Simulation summary

We ran PET-OMAD-S (machine-learned potential) on Ga3P2Sb (P3m1) and found that its K<sub>0</sub> is 66 GPa.

When cubic strontium titanate is calculated with GGA-PBEsol, the K<sub>0</sub> is 184 GPa. When SrTiO3 (Pm-3m) is measured, the bulk modulus is 173.3 GPa (cubic perovskite).

We ran DFT-LDA on Al2SeS (R3m) and found that its K<sub>0</sub> is 34 GPa.

We ran SevenNet-l3i5 (machine-learned potential) on MgCdZn<sub>2</sub>O<sub>4</sub> (Pm) and found that its K<sub>0</sub> is 114 GPa.

We ran PET-OMAD-S (machine-learned potential) on SnSi<sub>2</sub> (P-3m1) and found that its K<sub>0</sub> is 65 GPa.

We ran MEAM (force field) on CoFeNi2 (Pmmm) (remark: not the ground state) and found that its K<sub>0</sub> is 195 GPa.

We ran SevenNet-l3i5 (machine-learned potential) on TiMoN (P3m1) and found that its K<sub>0</sub> is 276 GPa.

We ran GGA-PBEsol on LaBiAl<sub>2</sub>O<sub>6</sub> (P-3m1) and found that its K<sub>0</sub> is 159 GPa.

When cesium hexachloromolybdate(IV) (Fm-3m) is calculated with MACE-MPA-0 (machine-learned potential), the K<sub>0</sub> is 6 GPa.

When δ-TaN (Fm-3m) is calculated with GGA-PBEsol, the K<sub>0</sub> is 360 GPa. In the lab, TaN (phase not stated) shows a bulk modulus of 288 GPa.

When zinc-blende GaAs (F-43m) is calculated with GGA-PBEsol, the K<sub>0</sub> is 67 GPa. In the lab, GaAs (F-43m) shows a bulk modulus of 75.3 GPa (298 K, adiabatic).

We ran MACE-MPA-0 (machine-learned potential) on Fe<sub>5</sub>CoTe<sub>6</sub> (P-3m1) and found that its K<sub>0</sub> is 53 GPa.

When RuRhGa<sub>2</sub> (Fm-3m) is calculated with PET-OMAD-S (machine-learned potential), the K<sub>0</sub> is 202 GPa.

We ran MACE-MPA-0 (machine-learned potential) on Mn<sub>5</sub>CdTe (P4/mmm) and found that its K<sub>0</sub> is 64 GPa.

We ran GGA-PBEsol on L12 yttrium trialuminide (Pm-3m) and found that its K<sub>0</sub> is 82 GPa.

We ran PET-OMat-S (machine-learned potential) on Zr<sub>2</sub>Nb<sub>4</sub>C<sub>3</sub> (P-3m1) and found that its K<sub>0</sub> is 179 GPa.

We ran GGA-PBE on magnesium metasilicate (C2/m) and found that its K<sub>0</sub> is 116 GPa. In experiments on MgSiO3 (perovskite, Pnma), the bulk modulus is 260 GPa (isothermal, approximate value).

We ran MACE-MPA-0 (machine-learned potential) on Ti<sub>2</sub>Pt<sub>2</sub>GeSi (R3m) and found that its K<sub>0</sub> is 169 GPa.

When SnGe<sub>4</sub>Si (C2) is calculated with PET-OMAD-S (machine-learned potential), the K<sub>0</sub> is 53 GPa.

We ran PET-OMat-S (machine-learned potential) on Cu2PbZrTe4 (Pm) and found that its K<sub>0</sub> is 49 GPa.

When SbScSe<sub>2</sub>Te (R3m) is calculated with SevenNet-l3i5+D3(BJ) (machine-learned potential), the K<sub>0</sub> is 38 GPa.

We ran SevenNet-0 (machine-learned potential) on Ba<sub>2</sub>ZrTiO<sub>6</sub> (P4mm) and found that its K<sub>0</sub> is 132 GPa.

When Zn<sub>2</sub>SSe (P3m1) is calculated with MACE-MPA-0 (machine-learned potential), the K<sub>0</sub> is 63 GPa.

When In4TeSeS2 (P3m1) is calculated with PBE+D3(BJ), the K<sub>0</sub> is 27 GPa.

When In<sub>4</sub>Sb<sub>3</sub>P (P-43m) is calculated with PET-OMAD-S (machine-learned potential), the K<sub>0</sub> is 47 GPa.

We ran PET-OMat-S+D3(BJ) (machine-learned potential) on Sb<sub>4</sub>Se<sub>3</sub>Te<sub>3</sub> (P-1) and found that its K<sub>0</sub> is 31 GPa.

When HfWSe4 (Pc) is calculated with PET-MAD-S 1.6 (machine-learned potential), the K<sub>0</sub> is 95 GPa.

When iridium oxide (Pa-3) is calculated with GGA-PBEsol, the K<sub>0</sub> is 328 GPa.

When CoNi<sub>3</sub>GeSi<sub>3</sub> (Pm) is calculated with MACE-MPA-0 (machine-learned potential), the K<sub>0</sub> is 161 GPa.

We ran GGA-PBEsol on cubic aluminum nitride (F-43m) and found that its K<sub>0</sub> is 200 GPa. Experimentally, AlN (P63mc) has a bulk modulus of 211 GPa.

We ran PET-OMAD-S (machine-learned potential) on Ta<sub>2</sub>NbW<sub>3</sub> (Cmmm) and found that its K<sub>0</sub> is 227 GPa.

When AgTl (P4/mmm) is calculated with GGA-PBE, the K<sub>0</sub> is 40 GPa.